* SnSi3 (R3m): DFT (LDA) (remark: doubtful: it includes the strain energy of another functional's geometry) formation enthalpy 0.13 eV atom⁻¹
* B3 AlP, at 4.5 GPa: PET-OMAD-S (machine-learned potential) volume per atom 19.5 Å³ per atom
* zinc-blende CdTe (F-43m), +3% biaxial strain in the (001) plane, other dimensions held: DFT-PBE strain energy per atom 14.47 meV atom⁻¹, ⟨σ∥⟩ (tension positive) 1.985 GPa
* CaPd2Si2 (I4/mmm), on the lattice of CaNi2Si2: DFT-PBE calculated band gap 0.00 eV
* gray tin (Sn), +2.4% biaxial strain in the (111) plane, other dimensions held: WC+SOC mean density of states in a window of roughly ±0.2 eV centred on EF 0.104 states/eV per atom
* NiCu2Al (F-43m): DFT-PBEsol lowest q = 0 optical phonon frequency ν_opt (minus sign if imaginary) 174.7 cm-1
* ZrPtGe (F-43m): DFT-PBEsol formation enthalpy -1.03 eV atom⁻¹
* CaCl2 (Fm-3m): rSCAN volume per atom 24.9 Å³ per atom [expt.: CaCl2 (Pnnm): volume = 28.09 Å³/atom (diffraction)]